First-principles data

- C3Si (P3m1, no. 156), shear strain of +2.4% between the [0001] and [1-100] directions: Tersoff (force field) energy relative to the unstrained structure 3.182 meV atom⁻¹, shear stress τ 4.821 GPa
- ordered Zn0.25Cd0.75S (P-43m, no. 215): WC mean atomic volume 23.5 A^3/atom
- PtTl4 (Im-3m, no. 229), under an applied pressure of 3 GPa: LAK mean atomic volume 31.5 A^3/atom
- Al4As3P (P-43m): PBEsol electron effective mass m* 0.30 m_e
- Ba2CeWS6 (P4/mmm): PBE (remark: doubtful) DOS near EF (about ±0.2 eV) 0.478 states/eV per atom
- WS2, sheet, +0.75% biaxial strain in its plane: PBE energy relative to the unstrained structure 1.847 meV atom⁻¹, mean normal membrane stress (tension positive) 1.325 N/m
- anatase TiO2 (I4_1/amd, no. 141), under an applied pressure of 3 GPa: PET-OMat-S (machine-learned potential) mean atomic volume 11.5 A^3/atom; vs experimental value: TiO2 (I41/amd) at ambient pressure: volume = 11.17 Å³/atom (diffraction)
- Ga6N3P2As (P3m1, no. 156), (0001) in-plane biaxial strain of +1.2%: r2SCAN unit cell dimension a 3.586 Å, unit-cell parameter c 17.51 Å, D_calc 5.086 g/cc, mean nearest-neighbour distance 2.095 Å, shortest As nearest-neighbour distance 2.340 Å, maximum distance from As to its first-shell neighbors 2.458 Å
- GaAl2 (Immm, no. 71): MS2 (remark: doubtful: it includes the strain energy of another functional's geometry) E_f 0.01 eV/atom
- 2H-AlP: GW (G0W0 from PBE) computed bandgap energy 2.81 eV; vs experimental value: AlP (F-43m): band gap = 2.43 eV
- Zn2InAl3O8 (R-3m), +2.4% shear strain between [1-100] and [0001]: PBE+D3(BJ) computed bandgap energy 2.78 eV
- ordered Sc0.25Al0.75N (Pm-3m, no. 221): LDA (remark: doubtful: it includes the strain energy of another functional's geometry) E_f -1.63 eV/atom
- Ti2Si3C5 (R3m): r2SCAN (remark: doubtful: it includes the strain energy of another functional's geometry) E_f -0.25 eV/atom
- BaRuO2S (P4/mmm, no. 123): r2SCAN (remark: doubtful) net magnetic moment μ 0.50 Bohr magnetons per atom
- TiMo3Al2C2 (P3m1), +2% uniaxial strain along [0001], other dimensions held: LDA computed bandgap energy 0.00 eV
- Ca2Ni12As4P3 (P-6, no. 174): PBE maximum spin magnetic moment on a single atom 0.000 Bohr magnetons
- Al3Ga2Sb3As2 (R3m, no. 160): PBEsol E_f -0.19 eV/atom
- TiWN2 (P4/mmm): revTPSS (remark: doubtful: it includes the strain energy of another functional's geometry) E_f -0.82 eV/atom
- matlockite-type BaFI (P4/nmm, no. 129), -1.5% strain applied along the [110] axis: PBE unit cell dimension a 4.589 Å, unit-cell parameter c 8.769 Å, D_calc 5.094 g/cc, mean nearest-neighbour distance 2.995 Å, shortest Ba nearest-neighbour distance 2.700 Å, maximum distance from Ba to its first-shell neighbors 2.700 Å; vs experimental value: BaFI (P4/nmm): density = 5.45 g/cm³ (Eu-doped); unstrained BaFI (P4/nmm): a = 4.654 Å
- cubic CaRuO3 (Pm-3m), on the lattice of SrRuO3: PBEsol net magnetic moment μ 0.38 Bohr magnetons per atom
- SnBi2Te4 (I-4m2, no. 119), [001] axis strained by +1%, remaining dimensions unchanged: PBE energy relative to the unstrained structure 0.816 meV atom⁻¹, applied uniaxial stress (σ > 0 for tension) 0.750 GPa
- α-cristobalite GeO2: PBEsol elastic tensor component C33 40.61 GPa, elastic tensor component C44 43.15 GPa
- CuPt-ordered InP0.5As0.5, (0001) in-plane biaxial strain of -1%: PBEsol mean atomic volume 26.3 A^3/atom
- MnCoNi (I4mm, no. 107): PBEsol E_f 0.07 eV/atom